{"formula": "Cd4SSeTe2", "sg": "#156", "case": "-0.75% biaxial strain in the (0001) plane", "xc": "DFT-r2SCAN", "computed energy gap [eV]": 0.54}
{"formula": "NbTi2Hf2N5", "sg": "#8", "xc": "DFT-r2SCAN", "computed energy gap [eV]": 0.00}
{"formula": "Sr2YSbO6", "sg": "Fm-3m", "xc": "HSE06@PBE", "computed energy gap [eV]": 5.52}
{"formula": "Au3Pt4", "sg": "#160", "case": "+2% uniaxial strain along [0001]", "xc": "DFT (LDA)", "computed energy gap [eV]": 0.00}
{"formula": "delafossite CuScO2", "sg": "#166", "xc": "PBEsol+D3(BJ)-ATM", "computed energy gap [eV]": 2.18, "experiment": "optical gap 3.88 eV (3-layer polytype, powder, UV-vis absorption spectra)"}
{"formula": "MoTi3N2", "sg": "#20", "xc": "DFT-PBE", "computed energy gap [eV]": 0.00}
{"formula": "MoLa2SbSe2", "sg": "#115", "xc": "DFT-PBE", "computed energy gap [eV]": 0.00}
{"formula": "AlBAsSb", "sg": "#160", "xc": "DFT-PBE", "computed energy gap [eV]": 0.00}
{"formula": "Ti3HfO8", "sg": "#8", "xc": "DFT-r2SCAN", "computed energy gap [eV]": 3.26}
{"formula": "zinc blende cadmium monosulfide", "sg": "#216", "xc": "r2SCAN0", "computed energy gap [eV]": 3.07, "experiment": "band gap 2.53 eV (zincblende)"}
{"formula": "SnGe2N4", "sg": "#160", "xc": "DFT-PBE", "computed energy gap [eV]": 1.01}
{"formula": "MoWS3Se", "sg": "#156", "xc": "PBE+D3(BJ)", "computed energy gap [eV]": 0.73}